Computed values

rocksalt sodium iodide by LAK → lattice constant a 6.475 angstrom [experimental value: a = 6.46 Å (300 K)]
orthorhombic Ba2SiO4 (space group Pnma) by RPBE → mean atomic volume 17 Å3/atom [experimental value: volume 15.84 Å³/atom (diffraction)]
zincblende gallium monophosphide by r²SCANh → elastic stiffness constant C33 146 GPa, elastic stiffness constant C44 75.0 GPa, elastic stiffness constant C66 75.0 GPa [experimental value: C44 70.47 GPa (single crystal, 300 K)]
CuSe3Br (space group Pmna) by HSE06+D3 → calculated minimum direct energy gap 1.91 eV